Simulation summary

According to DFT-r2SCAN, Si7C6Ge in No. 8 (under 8 GPa pressure) has a computed band gap of 0.00 eV. According to DFT-r2SCAN, TiSiO4 (titanium orthosilicate) in No. 65 (+1% (001) biaxial strain) has a mean electron effective mass of 0.90 electron masses. According to DFT-PBE, Zr4AlN3 in No. 194 has a density of 6.297 g/cm³, a mean distance to the nearest neighbour of 2.368 Å, a lattice constant a of 3.247 Å, a lattice constant c of 25.06 Å and a mean distance from the Zr site to its first shell of neighbours of 2.288 Å. At the PET-OMat-S (machine-learned potential) level, Ru3MnO8 in C2/m (-1.5% biaxial strain in the (001) plane) shows a volume of 10.6 Å³ per atom. According to DFT (LDA), ScGeSbTe4 in No. 160 has a computed band gap of 0.00 eV. At the DFT-PBE level, MoN (molybdenum mononitride) in No. 194 (+1.6% (0001) biaxial strain) shows a volume of 10.3 Å³ per atom. Measurements on unstrained MoN (P63mc) find a volume of 10.01 Å³/atom (diffraction). At the rSCAN level, Mn3AlC in Pm-3m (no spin) shows a computed band gap of 0.00 eV. At the MACE-MPA-0 (machine-learned potential) level, CdGeO3 (cadmium metagermanate) in No. 167 (remark: without LO-TO splitting) shows a highest zone-center phonon frequency of 674 cm⁻¹.